First-principles data

Mg5Rh2 (P63/mmc)
functional: revTPSS
mean atomic volume: 18 Å³/atom
measured: volume = 18.09 Å³/atom (diffraction)

brannerite-type ZnV2O6
functional: r²SCAN+U
mass density: 4.38 g/cm^3
ΔE vs. competing phases: 5 meV atom⁻¹
measured: ZnV2O6 (C2): density = 4.38 g/cm³ (single crystal, X-ray density)

Sr3Ga2O6 (I4/mmm)
functional: r²SCAN
ion-clamped dielectric constant (r²SCAN): 3.80

Tl2TeS4 (C2/m)
functional: r²SCAN+rVV10
formation enthalpy: -0.2 eV/atom

AgCu2AsSe4(213) (I-42m)
functional: r²SCAN+rVV10
surface energy: 0.5 J m⁻²

MgAl2SnN4 (Pmn21)
functional: HSE
theoretical electronic band gap: 3.6 eV

MgHgO2 (R-3m)
functional: r²SCAN
mass density: 8.00 g/cm^3
ΔE vs. competing phases: -2 meV atom⁻¹
E_coh: 3.65 eV/atom

Y2ZnO4 (Fd-3m)
functional: r²SCAN
mean atomic volume: 14 Å³/atom

orthorhombic GeS
functional: r²SCAN+D4
net spin moment: 0.0 μB/atom

HoCuIn(0001) (P-62m)
functional: r²SCAN
surface energy: 1.4 J m⁻²

wurtzite-derived orthorhombic ZnSnN2 (Pna21), vanadium incorporated on the tin sublattice
functional: the study of a defect (r²SCAN, against HSE06's band edges)
ΔHf of the defect at EF = E_VBM + Eg/2 in its most favorable growth limit: -0.13 eV
defect formation energy E_f (most stable site, EF at mid-gap, growth conditions favoring the defect): -0.13 eV

Ti5Si4(031) (Pnma)
functional: GGA-PBEsol
WF: 4.2 eV